Simulation summary

[MACE-MPA-0 (machine-learned potential)] trigonal InAuNiSn in P3m1: formation energy per atom = -0.21 eV atom⁻¹
[PET-MAD-S 1.6 (machine-learned potential)] tetragonal BaAl4 in I4/mmm, (001) biaxial strain, ε = +4.5%: energy relative to the unstrained structure = 25.87 meV atom⁻¹, ⟨σ_∥⟩ (tension positive) = 3.721 GPa
[MACE-MPA-0 (machine-learned potential)] tetragonal PbMnTi2O6 in P4/mmm: atomic volume = 12.2 Å³/atom
[r2SCAN meta-GGA] orthorhombic Na2NiO2 in Immm: atomic volume = 12.1 Å³/atom; vs measured: Na2NiO2 (Cmc21): volume 11.84 Å³/atom (diffraction)
[r2SCAN meta-GGA] monoclinic Sn4GeSi7 in Cm, uniaxially strained by +1% along [010]: lattice parameter a = 17.98 Å, cell parameter along the b axis = 4.150 Å, c-axis length = 8.285 Å, calculated density = 4.116 g/cm³, mean nearest-neighbor separation = 2.462 Å, shortest Si–neighbor distance in the first coordination shell = 2.369 Å
[GFN1-xTB (tight binding)] tetragonal Si2CGe in P-4m2, (001) biaxial strain, ε = -2%: minimum optical phonon frequency ω_min at the Γ point (imaginary modes negative) = 153.0 1/cm
[PBE+D3(BJ)] trigonal ZrVS4 in P-3m1, (0001) biaxial strain, ε = +1%: largest local spin magnetic moment μ_spin = 1.033 μ_B, energy relative to the unstrained structure = 1.936 meV atom⁻¹, ⟨σ_∥⟩ (tension positive) = 1.550 GPa
[DFT (PBE)] tetragonal HfSnSi2O8 in I-4m2: effective mass of electrons = 0.41 mₑ